Relaxed structures from a DFT study of Pd on Ti's site in TiO2 (I41/amd)

They can include metastable forms and reference structures, such as a clean host or a free molecule. Learned potentials proposed many of the starting structures, and made any amorphous part.

A periodic cell (O48PdTi23, charge -2), relaxed in r2SCAN with forces of up to 0.19 eV/Å left:
72
Lattice="0 0 9.58 -7.5551 7.5551 0 -9.4438 -1.8888 4.79" pbc="T T T"
Ti -7.554 6.646 1.147
Ti -3.782 2.842 1.22
O -5.658 2.874 1.597
O -9.443 6.612 1.584
O -3.814 2.82 3.197
O -7.553 2.895 3.153
O -11.332 6.646 3.176
O -7.545 6.648 3.167
Ti -5.662 -0.938 3.576
O -9.435 0.947 3.601
Ti -9.435 2.765 3.571
Ti -5.66 2.838 3.588
Ti -9.433 6.598 3.582
O -9.446 4.759 3.943
O -5.712 0.948 3.996
O -1.897 0.962 3.979
O -13.204 4.73 3.991
O -5.659 4.736 3.989
O -9.457 -0.999 5.47
O -9.427 2.893 5.484
O -9.451 6.622 5.55
O -5.657 -0.943 5.565
O -13.23 2.844 5.573
O -5.662 2.841 5.578
Ti -9.442 4.687 5.935
Ti -5.666 0.946 6.005
Ti -1.89 0.941 5.967
Ti -13.219 4.728 5.977
Ti -5.663 4.738 5.979
Pd -9.437 0.917 6.253
O -3.781 0.923 6.377
O -15.106 4.731 6.376
O -11.33 4.735 6.377
O -7.547 4.754 6.374
O -7.502 0.92 6.469
O -11.382 0.953 6.462
O -1.887 0.903 7.933
O -5.62 0.951 7.987
O -13.22 4.749 7.955
O -9.446 4.657 7.957
O -5.655 4.719 7.963
Ti -11.282 0.945 8.414
Ti -7.583 0.965 8.417
Ti -3.775 0.953 8.374
Ti -15.113 4.736 8.37
Ti -11.321 4.718 8.37
Ti -7.556 4.738 8.364
O -9.436 1.037 8.55
O -7.559 6.583 8.734
O -7.525 -0.938 8.782
O -7.47 2.843 8.781
O -3.729 2.844 8.786
O -11.415 2.855 8.784
O -11.304 6.612 8.78
O -15.096 4.725 10.349
O -7.552 4.728 10.347
O -7.43 0.948 10.427
O -11.447 0.954 10.422
O -3.79 0.952 10.361
O -11.331 4.736 10.354
Ti -7.551 -0.925 10.769
Ti -11.327 2.831 10.766
Ti -7.555 2.859 10.763
Ti -11.32 6.615 10.764
O -9.434 -0.952 11.099
O -9.444 2.851 11.097
O -5.644 -0.972 11.176
O -13.229 2.876 11.183
O -7.541 -0.996 12.737
O -11.338 2.881 12.736
Ti -9.444 -0.883 13.135
Ti -13.213 2.838 13.16

A periodic cell (O96PdTi47, charge -2), relaxed in r2SCAN with forces of up to 0.13 eV/Å left:
144
Lattice="0 -7.5551 9.58 0 7.5551 9.58 -11.3326 -7.5551 0" pbc="T T T"
O -3.774 -2.832 0.796
Ti -7.557 -4.725 1.22
O -5.651 -4.72 1.602
O -1.895 -0.958 1.609
O -7.519 -4.721 3.197
O -3.766 -4.718 3.188
O -3.782 -0.927 3.186
O -0.001 -0.93 3.194
Ti -9.451 -8.492 3.596
Ti -9.506 -4.723 3.611
Ti -5.684 -4.716 3.594
Ti -1.885 -0.937 3.597
O -0.001 2.852 3.786
O -9.419 -6.611 4.007
O -5.644 -6.61 4.009
O -5.643 -2.825 4.007
O -1.902 -2.826 3.997
O -1.919 0.942 4.009
O -9.418 -8.491 5.579
O -9.293 -4.72 5.632
O -5.696 -4.718 5.588
O -1.842 -4.722 5.583
O -5.667 -0.941 5.587
O -1.913 -0.937 5.581
O -2.041 2.832 5.633
Ti -9.463 -10.374 5.986
Ti -9.43 -6.594 5.995
Ti -5.656 -6.607 5.992
Ti -9.429 -2.846 5.996
Ti -5.654 -2.829 5.994
Ti -1.87 -2.82 5.985
Ti -1.904 0.959 5.996
O 0 -2.733 6.347
O -7.538 -6.656 6.41
O -3.776 -6.59 6.393
O -7.537 -2.786 6.412
O -3.777 -2.849 6.393
O -3.797 0.899 6.412
O -0.001 0.984 6.379
O -0.001 4.676 6.377
O -9.437 -10.344 7.966
O -1.898 -6.656 7.968
O -9.435 -6.608 7.974
O -5.657 -6.591 7.984
O -9.435 -2.84 7.974
O -5.656 -2.849 7.985
O -1.897 -2.785 7.966
O -1.899 0.946 7.976
O -5.679 0.962 7.984
O -1.901 4.715 7.974
O -0.003 -4.723 8.309
Ti -7.569 -10.398 8.386
Ti -7.547 -6.616 8.385
Ti -3.767 -6.601 8.387
Ti -0.003 -6.552 8.39
Ti -0.002 -2.898 8.387
Ti -7.547 -2.836 8.386
Ti -3.766 -2.833 8.386
Ti -7.569 0.944 8.385
Ti -3.788 0.946 8.386
Ti 0 0.929 8.381
Ti -0.001 4.728 8.377
O -11.331 -8.469 8.772
O -7.538 -8.499 8.793
O -3.797 -8.5 8.794
O -7.56 -4.724 8.791
O -3.748 -4.72 8.795
O -7.543 -0.949 8.794
O -3.799 -0.941 8.794
O -3.778 2.834 8.791
O -0.001 2.829 8.79
O -0.003 6.572 8.766
O -11.331 -14.226 10.313
O -0.004 -2.787 10.316
O -7.545 -10.387 10.371
O -7.555 -6.614 10.375
O -3.792 -6.614 10.371
O -7.557 -2.836 10.376
O -3.784 -2.828 10.372
O -7.542 0.937 10.37
O -3.777 0.944 10.376
O -0.001 0.951 10.369
O 0 4.706 10.367
Ti -7.556 -8.505 10.781
Ti -3.776 -8.496 10.781
Ti -7.562 -4.726 10.787
Ti -3.777 -4.721 10.8
Ti 0.001 -0.965 10.755
Ti -7.559 -0.947 10.782
Ti -3.777 -0.944 10.783
Ti -3.771 2.835 10.787
Ti 0 2.826 10.761
Ti -0.001 6.613 10.752
Pd -0.001 -4.73 10.931
O -9.393 -12.28 11.239
O -9.439 -8.495 11.191
O -5.667 -8.506 11.191
O -9.449 -4.727 11.188
O -5.684 -4.723 11.182
O -1.942 -4.732 11.241
O -9.439 -0.961 11.189
O -5.667 -0.951 11.192
O -1.894 -0.938 11.191
O -1.885 2.829 11.188
O -7.55 -8.498 12.765
O -7.57 -4.72 12.768
O -3.817 -4.716 12.777
O 0 -0.963 12.778
O -7.553 -0.928 12.767
O -3.784 -0.942 12.767
O -0.001 2.836 12.774
Ti -9.449 -8.505 13.178
Ti -5.667 -8.495 13.175
Ti -9.45 -4.719 13.181
Ti -5.652 -4.718 13.174
Ti -1.83 -4.72 13.192
Ti -1.885 -0.951 13.177
Ti -5.668 -0.939 13.176
Ti -1.885 2.832 13.181
O -9.399 -10.381 13.589
O -9.436 -6.615 13.579
O -5.692 -6.61 13.588
O -9.434 -2.826 13.576
O -5.696 -2.826 13.588
O -1.935 -2.828 13.588
O -1.898 0.94 13.578
O -9.426 -8.506 15.164
O -9.491 -4.718 15.164
O -5.635 -4.718 15.168
O -1.908 -0.952 15.162
O -5.667 -0.941 15.168
Ti -9.466 -6.622 15.566
Ti -5.679 -6.607 15.573
Ti -5.68 -2.83 15.572
Ti -1.906 -2.848 15.575
Ti -1.871 0.931 15.566
O -0.003 0.847 15.929
O -7.559 -6.591 15.972
O -7.557 -2.853 15.973
O -3.797 -2.784 15.991
O -9.439 -6.655 17.547
O -5.678 -2.85 17.564
Ti -3.788 -2.828 17.965
O -7.587 -4.724 18.375

A periodic cell (O48PdTi23, charge -1, atomic moments summing to 1 μB), relaxed in r2SCAN with forces of up to 0.10 eV/Å left:
72
Lattice="0 0 9.58 -7.5551 7.5551 0 -9.4438 -1.8888 4.79" pbc="T T T"
Ti -3.775 2.817 1.199
Ti -7.557 6.598 1.222
O -5.666 2.835 1.615
O -9.453 6.586 1.624
O -7.55 2.842 3.193
O -3.79 2.821 3.2
O -11.338 6.595 3.202
O -7.555 6.619 3.2
Ti -5.673 -0.963 3.604
Ti -9.437 2.796 3.593
Ti -5.653 2.831 3.599
Ti -9.452 6.582 3.612
O -9.448 0.93 3.8
O -5.679 0.931 4.006
O -1.918 0.927 4.019
O -13.219 4.708 4.012
O -9.433 4.722 4.008
O -5.67 4.716 4.011
O -9.435 -1.017 5.574
O -5.666 -0.963 5.585
O -13.223 2.824 5.585
O -5.643 2.83 5.587
O -9.455 2.874 5.577
O -9.442 6.599 5.596
Pd -9.439 0.929 6.001
Ti -5.666 0.935 5.985
Ti -1.892 0.929 5.997
Ti -13.219 4.708 5.999
Ti -9.439 4.707 6.011
Ti -5.665 4.71 6.001
O -11.384 0.913 6.427
O -7.496 0.947 6.427
O -3.772 0.922 6.404
O -15.102 4.69 6.415
O -11.337 4.734 6.417
O -7.544 4.73 6.415
O -5.648 0.927 7.99
O -1.891 0.896 7.981
O -13.22 4.703 7.99
O -9.44 4.677 7.992
O -5.656 4.699 7.991
O -9.439 0.934 8.209
Ti -11.31 0.92 8.407
Ti -7.56 0.936 8.408
Ti -3.785 0.921 8.386
Ti -15.105 4.715 8.396
Ti -11.332 4.701 8.399
Ti -7.543 4.715 8.403
O -7.519 -0.964 8.805
O -11.359 2.825 8.807
O -7.512 2.823 8.809
O -3.746 2.819 8.796
O -11.317 6.591 8.801
O -7.551 6.584 8.795
O -11.36 0.934 10.406
O -7.529 0.929 10.405
O -3.81 0.921 10.375
O -15.105 4.706 10.382
O -11.343 4.712 10.383
O -7.558 4.704 10.383
Ti -7.552 -0.957 10.79
Ti -11.333 2.82 10.788
Ti -7.552 2.822 10.792
Ti -11.332 6.598 10.79
O -9.438 -0.972 11.173
O -5.662 -0.967 11.198
O -13.224 2.835 11.195
O -9.445 2.839 11.174
O -7.549 -0.989 12.77
O -11.337 2.852 12.769
Ti -9.45 -0.952 13.168
Ti -13.211 2.821 13.183

A periodic cell (O48PdTi23, charge +4), relaxed in HSE06 with forces of up to 0.16 eV/Å left:
72
Lattice="0 0 9.58 -7.5551 7.5551 0 -9.4438 -1.8888 4.79" pbc="T T T"
Ti -3.969 2.869 1.124
Ti -7.545 6.355 1.262
O -5.734 2.841 1.591
O -9.4 6.729 1.616
O -3.812 2.827 3.143
O -7.6 2.736 3.159
O -7.552 6.522 3.205
O -11.3 6.572 3.151
Ti -5.626 -0.97 3.575
Ti -5.75 2.806 3.613
Ti -9.523 2.852 3.557
Ti -9.437 6.642 3.575
O -5.588 0.928 3.974
O -1.835 0.95 3.99
O -13.232 4.725 3.994
O -5.676 4.686 4.023
O -9.63 0.871 4.093
O -9.456 4.665 4.07
O -5.609 -0.958 5.55
O -9.354 2.804 5.526
O -13.27 2.84 5.556
O -5.796 2.786 5.569
O -9.472 6.638 5.578
O -8.44 -0.482 5.938
Ti -5.443 0.909 5.908
Ti -1.841 0.989 5.958
Ti -13.213 4.718 5.982
Ti -5.699 4.674 5.983
Ti -9.476 4.875 6.034
Pd -9.606 1.038 6.082
O -7.641 0.546 6.217
O -11.392 1.032 6.401
O -3.733 0.971 6.358
O -11.33 4.675 6.409
O -7.584 4.735 6.43
O -15.124 4.757 6.4
O -5.765 0.959 7.831
O -1.915 0.937 7.927
O -9.469 1.003 7.975
O -13.232 4.711 7.955
O -9.451 4.828 7.989
O -5.719 4.773 7.978
Ti -3.732 0.954 8.4
Ti -7.577 4.649 8.351
Ti -15.104 4.681 8.386
Ti -11.363 4.75 8.381
Ti -7.504 0.896 8.496
Ti -11.498 0.996 8.478
O -7.568 -0.967 8.793
O -7.605 2.834 8.772
O -3.877 2.84 8.774
O -11.359 2.853 8.803
O -11.391 6.637 8.789
O -7.555 6.856 9.038
O -7.527 0.921 10.34
O -3.75 0.974 10.334
O -11.391 0.958 10.362
O -15.114 4.698 10.365
O -11.298 4.745 10.367
O -7.604 4.654 10.378
Ti -7.445 -1.048 10.765
Ti -7.64 2.752 10.8
Ti -11.4 2.905 10.78
Ti -11.285 6.638 10.759
O -9.429 -0.925 11.179
O -5.631 -0.944 11.162
O -13.269 2.813 11.181
O -9.487 2.789 11.193
O -7.523 -0.914 12.715
O -11.377 2.848 12.741
Ti -9.399 -0.902 13.02
Ti -13.272 2.865 13.158

A periodic cell (O48PdTi23, charge +4), relaxed in HSE06 with forces of up to 0.32 eV/Å left:
72
Lattice="0 0 9.58 -7.5551 7.5551 0 -9.4438 -1.8888 4.79" pbc="T T T"
Ti -4.025 2.853 1.108
Ti -7.524 6.342 1.239
O -5.765 2.873 1.597
O -9.392 6.709 1.601
O -3.846 2.841 3.136
O -7.622 2.769 3.169
O -11.296 6.627 3.155
O -7.534 6.562 3.182
Ti -5.616 -0.987 3.574
Ti -5.772 2.808 3.632
Ti -9.535 2.942 3.622
Ti -9.411 6.67 3.556
O -5.597 0.924 3.973
O -1.777 1.01 3.966
O -13.24 4.707 4.005
O -5.685 4.68 4.04
O -9.447 4.754 3.978
O -9.521 0.908 4.129
O -5.646 -0.972 5.545
O -9.583 2.952 5.544
O -9.423 6.666 5.54
O -13.15 2.807 5.566
O -5.794 2.771 5.58
Ti -5.446 0.884 5.89
Ti -1.815 0.951 5.954
Ti -13.216 4.7 5.992
Ti -5.705 4.679 5.999
Ti -9.487 4.82 6.016
O -8.489 -0.579 6.059
Pd -9.524 1.069 6.054
O -7.675 0.509 6.21
O -3.73 0.925 6.347
O -11.404 0.973 6.289
O -15.091 4.582 6.415
O -7.589 4.703 6.408
O -11.347 4.795 6.426
O -5.709 0.929 7.847
O -1.894 0.989 7.93
O -9.471 1.052 7.992
O -13.227 4.724 7.978
O -9.447 4.823 7.967
O -5.73 4.754 7.99
Ti -7.596 4.572 8.327
Ti -3.701 0.959 8.389
Ti -15.104 4.657 8.377
Ti -11.36 4.776 8.379
Ti -7.395 0.852 8.508
Ti -11.574 1.007 8.52
O -7.667 2.775 8.715
O -7.594 -0.973 8.791
O -3.924 2.832 8.759
O -11.318 2.855 8.776
O -11.355 6.647 8.801
O -7.551 6.911 9.067
O -7.457 0.917 10.347
O -3.744 0.982 10.344
O -7.643 4.628 10.324
O -11.469 0.97 10.36
O -15.128 4.691 10.376
O -11.295 4.743 10.367
Ti -7.45 -1.061 10.788
Ti -7.687 2.743 10.82
Ti -11.393 2.907 10.788
Ti -11.275 6.636 10.772
O -5.623 -0.978 11.161
O -9.416 -0.876 11.195
O -13.271 2.832 11.194
O -9.5 2.753 11.191
O -7.509 -0.921 12.716
O -11.375 2.85 12.737
Ti -9.382 -0.866 13.06
Ti -13.267 2.853 13.156

A periodic cell (O48PdTi23, charge +3, net moment 1 μB), relaxed in HSE06:
72
Lattice="0 0 9.58 -7.5551 7.5551 0 -9.4438 -1.8888 4.79" pbc="T T T"
Ti -3.854 2.854 1.139
Ti -7.554 6.554 1.278
O -5.697 2.868 1.629
O -9.454 6.609 1.622
O -7.599 2.749 3.195
O -3.815 2.869 3.185
O -11.326 6.633 3.184
O -7.561 6.587 3.175
Ti -5.654 -0.957 3.59
Ti -5.753 2.843 3.602
Ti -9.498 3.042 3.584
Ti -9.463 6.701 3.583
O -9.517 0.951 4.047
O -5.555 0.955 3.985
O -1.799 0.992 3.985
O -13.207 4.733 4.009
O -5.701 4.711 4.025
O -9.447 4.774 4.007
O -9.437 -0.993 5.565
O -5.73 -0.92 5.576
O -5.729 2.817 5.583
O -13.244 2.852 5.562
O -9.482 2.896 5.565
O -9.435 6.653 5.566
Ti -5.439 0.938 5.888
Pd -9.488 0.957 5.967
Ti -1.791 0.986 5.969
Ti -13.23 4.719 5.993
Ti -5.674 4.713 6.002
Ti -9.461 4.806 6.06
O -7.55 0.952 6.164
O -3.704 0.949 6.389
O -11.384 0.953 6.411
O -15.11 4.705 6.425
O -7.556 4.74 6.422
O -11.353 4.788 6.415
O -5.646 0.934 7.916
O -9.389 0.951 7.885
O -1.849 0.994 7.99
O -13.229 4.709 7.983
O -9.448 4.734 7.964
O -5.671 4.682 7.978
Ti -3.696 0.939 8.425
Ti -11.521 0.997 8.387
Ti -7.552 4.647 8.365
Ti -15.099 4.691 8.381
Ti -11.354 4.742 8.385
Ti -7.347 0.905 8.521
O -7.605 -0.939 8.779
O -11.277 2.834 8.779
O -7.632 2.79 8.775
O -3.784 2.835 8.807
O -11.304 6.619 8.8
O -7.536 6.562 8.795
O -3.814 0.943 10.35
O -11.347 0.963 10.345
O -7.453 0.934 10.365
O -15.099 4.722 10.367
O -11.361 4.721 10.355
O -7.562 4.693 10.361
Ti -7.525 -0.999 10.801
Ti -11.35 2.846 10.77
Ti -7.599 2.846 10.798
Ti -11.325 6.6 10.781
O -5.668 -0.977 11.211
O -9.417 -0.947 11.205
O -13.228 2.834 11.199
O -9.458 2.864 11.201
O -7.561 -0.89 12.776
O -11.333 2.802 12.766
Ti -9.417 -1.144 13.18
Ti -13.238 2.855 13.171

A periodic cell (O48PdTi23, charge +2, net moment 2 μB), relaxed in HSE06 with forces of up to 0.19 eV/Å left:
72
Lattice="0 0 9.58 -7.5551 7.5551 0 -9.4438 -1.8888 4.79" pbc="T T T"
Ti -3.83 2.844 1.129
Ti -7.558 6.581 1.243
O -5.683 2.869 1.613
O -9.454 6.586 1.625
O -7.578 2.814 3.177
O -3.816 2.848 3.185
O -11.328 6.61 3.186
O -7.561 6.574 3.178
Ti -5.659 -0.967 3.586
Ti -9.498 2.873 3.616
Ti -5.754 2.858 3.588
Ti -9.453 6.615 3.591
O -5.58 0.95 3.981
O -1.812 0.959 3.984
O -13.21 4.728 4.012
O -9.451 4.71 4.029
O -5.678 4.719 4.026
O -9.496 0.944 4.069
O -9.457 -0.983 5.602
O -5.729 -0.924 5.573
O -13.236 2.848 5.557
O -5.735 2.816 5.577
O -9.488 2.877 5.599
O -9.421 6.631 5.563
Ti -5.451 0.939 5.876
Pd -9.48 0.951 6.009
Ti -1.792 0.963 5.958
Ti -13.229 4.715 5.996
Ti -5.675 4.714 6.002
Ti -9.453 4.768 6.028
O -7.55 0.951 6.214
O -11.389 0.943 6.419
O -3.715 0.935 6.37
O -15.11 4.706 6.421
O -7.556 4.749 6.422
O -11.351 4.781 6.414
O -9.393 0.948 7.948
O -5.643 0.937 7.908
O -1.875 0.921 7.963
O -13.23 4.704 7.98
O -9.448 4.738 7.969
O -5.675 4.705 7.976
Ti -3.694 0.918 8.413
Ti -11.514 0.959 8.392
Ti -15.111 4.708 8.374
Ti -11.345 4.719 8.379
Ti -7.562 4.73 8.376
Ti -7.348 0.936 8.522
O -7.602 -0.93 8.775
O -11.279 2.82 8.774
O -7.612 2.811 8.776
O -3.775 2.83 8.798
O -11.327 6.605 8.803
O -7.541 6.618 8.817
O -11.38 0.944 10.345
O -3.799 0.929 10.345
O -7.436 0.94 10.367
O -15.12 4.727 10.365
O -11.343 4.704 10.354
O -7.576 4.707 10.358
Ti -7.533 -0.995 10.803
Ti -11.34 2.835 10.772
Ti -7.592 2.857 10.786
Ti -11.323 6.592 10.781
O -5.661 -0.979 11.201
O -9.418 -0.878 11.213
O -13.236 2.831 11.187
O -9.452 2.789 11.206
O -11.347 2.843 12.744
O -7.551 -0.941 12.759
Ti -9.424 -0.975 13.211
Ti -13.235 2.852 13.163

A periodic cell (O48PdTi23, charge +1, net moment 1 μB), relaxed in HSE06 with forces of up to 0.15 eV/Å left:
72
Lattice="0 0 9.58 -7.5551 7.5551 0 -9.4438 -1.8888 4.79" pbc="T T T"
Ti -3.822 2.828 1.137
Ti -7.55 6.57 1.239
O -5.686 2.831 1.609
O -9.449 6.578 1.628
O -7.574 2.823 3.178
O -3.83 2.828 3.176
O -11.326 6.614 3.182
O -7.555 6.577 3.182
Ti -5.657 -0.964 3.595
Ti -5.741 2.848 3.6
Ti -9.469 2.855 3.632
Ti -9.449 6.607 3.593
O -5.661 0.944 4.005
O -1.833 0.954 3.994
O -13.209 4.713 4.007
O -9.446 4.709 4.035
O -5.676 4.724 4.011
O -9.437 0.936 4.089
O -9.438 -0.986 5.615
O -5.65 -0.956 5.559
O -13.241 2.831 5.561
O -5.658 2.841 5.561
O -9.449 2.861 5.616
O -9.439 6.62 5.571
Ti -5.616 0.937 5.928
Pd -9.44 0.938 6.047
Ti -1.853 0.952 5.99
Ti -13.215 4.713 5.992
Ti -5.663 4.724 5.991
Ti -9.438 4.753 6.029
O -11.392 0.935 6.422
O -7.488 0.944 6.424
O -3.751 0.939 6.4
O -15.098 4.704 6.421
O -11.337 4.738 6.42
O -7.543 4.752 6.419
O -9.44 0.937 7.963
O -5.602 0.923 7.969
O -1.859 0.929 7.969
O -13.214 4.708 7.981
O -9.434 4.725 7.974
O -5.663 4.695 7.971
Ti -11.524 0.942 8.401
Ti -7.352 0.93 8.404
Ti -3.695 0.918 8.39
Ti -15.101 4.715 8.38
Ti -11.332 4.714 8.383
Ti -7.544 4.712 8.385
O -7.582 -0.932 8.783
O -11.286 2.8 8.784
O -7.584 2.808 8.783
O -3.763 2.819 8.794
O -11.301 6.593 8.802
O -7.533 6.608 8.822
O -3.786 0.924 10.35
O -11.379 0.938 10.358
O -7.515 0.938 10.357
O -15.102 4.733 10.358
O -11.342 4.699 10.356
O -7.561 4.701 10.361
Ti -7.542 -0.959 10.79
Ti -11.331 2.829 10.789
Ti -7.579 2.812 10.779
Ti -11.326 6.596 10.779
O -5.66 -0.955 11.194
O -9.429 -0.914 11.226
O -13.22 2.844 11.196
O -9.452 2.804 11.224
O -7.539 -0.959 12.76
O -11.335 2.817 12.761
Ti -9.41 -0.983 13.21
Ti -13.222 2.84 13.17

A periodic cell (O48PdTi23), relaxed in HSE06 with forces of up to 0.10 eV/Å left:
72
Lattice="0 0 9.58 -7.5551 7.5551 0 -9.4438 -1.8888 4.79" pbc="T T T"
Ti -3.792 2.824 1.167
Ti -7.555 6.59 1.243
O -5.672 2.832 1.615
O -9.454 6.597 1.635
O -7.546 2.83 3.183
O -3.772 2.829 3.166
O -11.333 6.595 3.184
O -7.553 6.597 3.186
Ti -5.67 -0.959 3.596
Ti -5.663 2.846 3.594
Ti -9.437 2.853 3.618
Ti -9.459 6.61 3.606
O -9.439 0.936 4.026
O -5.653 0.94 4.009
O -1.894 0.933 4.015
O -13.212 4.713 4.013
O -9.437 4.712 4.03
O -5.658 4.72 4.015
O -9.434 -0.996 5.606
O -5.661 -0.956 5.565
O -13.226 2.832 5.565
O -5.641 2.84 5.563
O -9.452 2.87 5.606
O -9.433 6.612 5.583
Pd -9.438 0.938 5.997
Ti -5.646 0.938 5.956
Ti -1.876 0.944 5.997
Ti -13.217 4.714 5.993
Ti -9.437 4.73 6.031
Ti -5.662 4.716 5.994
O -11.374 0.924 6.384
O -3.767 0.939 6.407
O -7.505 0.957 6.386
O -15.1 4.698 6.425
O -11.336 4.74 6.424
O -7.54 4.735 6.424
O -9.438 0.939 7.97
O -5.66 0.924 7.959
O -1.885 0.923 7.972
O -13.215 4.711 7.978
O -9.433 4.705 7.976
O -5.654 4.711 7.974
Ti -11.352 0.936 8.372
Ti -7.522 0.937 8.37
Ti -3.77 0.919 8.382
Ti -15.097 4.723 8.392
Ti -11.335 4.706 8.392
Ti -7.532 4.708 8.397
O -7.541 -0.952 8.802
O -11.333 2.824 8.804
O -7.529 2.828 8.806
O -3.769 2.82 8.799
O -11.319 6.595 8.805
O -7.545 6.603 8.818
O -7.562 0.937 10.35
O -11.328 0.938 10.351
O -3.805 0.927 10.354
O -15.111 4.722 10.366
O -11.332 4.711 10.367
O -7.566 4.709 10.372
Ti -7.553 -0.95 10.783
Ti -11.328 2.825 10.784
Ti -7.557 2.819 10.783
Ti -11.331 6.603 10.782
O -9.439 -0.935 11.22
O -5.668 -0.949 11.201
O -13.214 2.836 11.201
O -9.442 2.822 11.221
O -7.548 -0.964 12.762
O -11.327 2.827 12.762
Ti -9.437 -0.981 13.199
Ti -13.206 2.833 13.176

A periodic cell (O48PdTi23, charge -1, net moment 1 μB), relaxed in HSE06:
72
Lattice="0 0 9.58 -7.5551 7.5551 0 -9.4438 -1.8888 4.79" pbc="T T T"
Ti -3.802 2.825 1.199
Ti -7.551 6.574 1.208
O -5.694 2.822 1.638
O -9.453 6.588 1.619
O -7.571 2.835 3.19
O -3.819 2.839 3.216
O -11.337 6.621 3.179
O -7.551 6.617 3.177
Ti -5.666 -0.951 3.601
Ti -5.682 2.834 3.61
Ti -9.445 2.859 3.629
Ti -9.445 6.625 3.589
O -9.438 0.936 4.023
O -5.672 0.937 4.021
O -1.898 0.958 4.008
O -13.212 4.714 4.013
O -5.681 4.724 4.02
O -9.448 4.761 3.979
O -9.432 -1.086 5.543
O -9.451 2.961 5.544
O -5.646 -0.961 5.569
O -13.242 2.835 5.569
O -5.642 2.84 5.579
O -9.43 6.638 5.559
Pd -9.439 0.937 5.999
Ti -5.633 0.938 5.989
Ti -1.867 0.955 5.995
Ti -13.216 4.714 5.995
Ti -9.437 4.744 5.999
Ti -5.656 4.72 5.995
O -11.458 0.935 6.443
O -7.42 0.945 6.444
O -3.741 0.949 6.427
O -15.096 4.688 6.421
O -7.538 4.742 6.409
O -11.338 4.751 6.421
O -9.438 0.936 7.974
O -5.615 0.916 8.007
O -1.864 0.919 7.979
O -13.216 4.71 7.977
O -9.438 4.69 7.967
O -5.652 4.685 7.969
Ti -11.361 0.943 8.359
Ti -7.515 0.931 8.361
Ti -3.753 0.929 8.399
Ti -15.107 4.72 8.387
Ti -11.328 4.709 8.388
Ti -7.545 4.694 8.379
O -7.533 -0.957 8.803
O -11.335 2.831 8.804
O -7.527 2.805 8.8
O -3.753 2.825 8.811
O -11.297 6.594 8.81
O -7.534 6.556 8.768
O -11.329 0.947 10.368
O -7.559 0.928 10.369
O -3.803 0.924 10.368
O -15.105 4.719 10.366
O -11.34 4.711 10.366
O -7.568 4.681 10.35
Ti -7.555 -0.947 10.784
Ti -11.322 2.821 10.784
Ti -7.567 2.809 10.784
Ti -11.332 6.598 10.785
O -5.666 -0.954 11.203
O -9.43 -0.939 11.2
O -13.214 2.84 11.203
O -9.449 2.823 11.2
O -7.544 -0.968 12.763
O -11.333 2.831 12.763
Ti -9.433 -0.987 13.207
Ti -13.212 2.825 13.18

A periodic cell (O48PdTi23, charge -2), relaxed in HSE06 with forces of up to 0.14 eV/Å left:
72
Lattice="0 0 9.58 -7.5551 7.5551 0 -9.4438 -1.8888 4.79" pbc="T T T"
Ti -7.553 6.593 1.127
Ti -3.762 2.811 1.263
O -5.652 2.836 1.648
O -9.432 6.652 1.591
O -7.539 6.643 3.145
O -7.557 2.868 3.177
O -3.83 2.861 3.247
O -11.325 6.643 3.168
Ti -5.657 -0.951 3.584
O -9.435 0.936 3.603
Ti -9.441 2.74 3.649
Ti -5.685 2.822 3.619
Ti -9.423 6.601 3.592
O -9.42 4.79 3.948
O -5.712 0.927 4.031
O -1.857 0.986 4.02
O -13.211 4.709 4.018
O -5.678 4.725 4.018
O -9.425 -1.055 5.326
O -9.459 2.912 5.473
O -9.479 6.625 5.542
O -5.631 -0.964 5.56
O -13.192 2.817 5.598
O -5.713 2.816 5.598
Ti -9.444 4.657 5.928
Ti -5.687 0.907 6.036
Ti -1.9 0.922 5.962
Ti -13.216 4.708 5.99
Ti -5.649 4.716 5.995
O -3.793 0.938 6.394
O -15.107 4.715 6.384
O -11.335 4.727 6.409
O -7.553 4.74 6.39
Pd -9.444 0.469 6.531
O -11.401 0.746 6.56
O -7.488 0.736 6.56
O -1.89 0.909 7.917
O -5.607 0.982 8.014
O -9.453 4.618 7.962
O -5.645 4.705 7.958
O -13.234 4.763 7.953
O -9.441 1.308 8.344
Ti -3.761 0.955 8.382
Ti -15.118 4.723 8.376
Ti -11.319 4.721 8.378
Ti -7.565 4.729 8.352
Ti -11.335 0.983 8.459
Ti -7.546 0.99 8.459
O -7.563 6.526 8.722
O -7.561 -0.935 8.812
O -7.399 2.846 8.846
O -3.705 2.838 8.828
O -11.481 2.882 8.834
O -11.295 6.612 8.795
O -15.076 4.708 10.344
O -7.507 0.941 10.429
O -3.82 0.942 10.355
O -11.372 0.966 10.425
O -11.317 4.749 10.369
O -7.562 4.724 10.363
Ti -7.541 -0.952 10.765
Ti -11.298 2.856 10.803
Ti -7.56 2.855 10.802
Ti -11.315 6.616 10.773
O -9.432 -0.996 11.085
O -9.439 2.874 11.115
O -5.641 -0.959 11.187
O -13.227 2.836 11.211
O -7.526 -1.003 12.715
O -11.333 2.876 12.75
Ti -9.439 -0.862 13.064
Ti -13.214 2.813 13.177
